DFT results

compound & symmetry & system & experiment & method & remark & result \\
\hline
monoclinic Hf4ZrS10 (hafnium zirconium sulfide) & C2/m & 2D form, 1-layer slab & - & PBE+D3(BJ) & - & cleavage energy Ecl 0.40 J/m^2 \\
monoclinic HfSnS2Se2 & Pm & 2D form, 2L & - & PBE+D3(BJ) & - & nearest-neighbor distance averaged over all atoms 2.582 angstrom; separation of the outermost nuclei along the surface normal 9.122 angstrom; mean interlayer distance 6.024 angstrom \\
(11-20)-oriented rhombohedral Ta-Cu compound TaCu surface & R-3m & thickness t = 8.3 Å & - & PBEsol & - & work function Φ 3.81 eV \\
Al2PAs & P-4m2 & (100) surface, 17.9 Å film & - & HSE06 & - & calculated band gap Eg 1.73 eV \\
monoclinic NbS2Cl2 & C2/m & 2D form, 1-layer slab & - & PBE+D3(BJ) & - & cleavage energy Ecl 0.28 J/m^2 \\
trigonal W2SSe3 & P3m1 & neutral point defect Se_{W} (next to 3 S and 3 Se), 24-atom supercell, referenced to the pure elements & - & SevenNet-l3i5 (machine-learned potential) & doubtful: it includes the strain energy of another functional's geometry & defect formation enthalpy ΔHf 4.63 eV \\
Ba2CuO3 & Immm & - & - & PBEsol & - & volume per atom 16.7 A^3/atom \\
(0001)-oriented dhcp Co surface & - & thickness t = 6.0 Å & - & WC & - & density of electronic states g(E) within roughly 0.2 eV on either side of the Fermi level 1.165 states/eV per atom; spin polarization around the Fermi energy -72.95 %; max. atomic spin moment ms 1.709 μB \\
monoclinic FeCoPtPdNi8 & Pm & - & - & PET-OMat-S (machine-learned potential) & - & modulus of rigidity (Hill average) 82.29 GPa; modulus of elasticity (Hill average) 214.7 GPa; largest normal-mode wavenumber at the simulation cell's Brillouin-zone center 271.1 cm^-1; E_mix (ref. Fe2PtPdNi8 and Co2PtPdNi8, both Pm) 1.701 meV atom⁻¹; Voigt-Reuss-Hill Poisson ratio ν_VRH 0.304; polycrystalline P-wave velocity 5.297 km s⁻¹ \\
B27 TiSi & - & neutral point defect C_{i}, 32-atom host supercell, Ti-rich regime & - & MACE-MPA-0 (machine-learned potential) & - & defect formation enthalpy ΔHf 1.20 eV \\
monoclinic Mg7ZnO8 (magnesium zinc oxide) & P2/m & point defect Li_{Mg} (site 3 of 5), 14.3% Li doping & - & PBEsol0 & doubtful: the step to a band edge, which was taken from another method's bands, may not hold here & calculated energy gap between occupied and unoccupied states 0.000 eV \\
MgIr2Si & Fm-3m & neutral Si-on-Ir antisite, 32-atom cell & - & r2SCAN & - & average outward movement of the atoms coordinating the defect site 0.014 angstrom; max. displacement of host atoms 0.041 angstrom \\
TaC & P63/mmc & - & - & PBEsol & - & density of electronic states g(E) within roughly 0.2 eV on either side of the Fermi level 0.433 states/eV per atom; average vF 6.224 10⁵ m/s \\
GaAl2As3 & Immm & (001) surface, 11.2 Å film & - & PBEsol & - & work function Φ 4.72 eV \\
monoclinic In2TeSe & Cm & 2D form, 2L & - & PBE+D3(BJ) & - & nearest-neighbor distance averaged over all atoms 2.726 angstrom; separation of the outermost nuclei along the surface normal 14.31 angstrom; mean interlayer distance 8.579 angstrom \\
(110)-oriented rocksalt SnSe surface & - & thickness t = 8.4 Å & SnSe (orthorhombic (GeS-type, Pnma)): electron affinity = 4.03 eV ((100) face, photoemission plus optical absorption) & HSE06 & - & E_vac − E_CBM 3.64 eV \\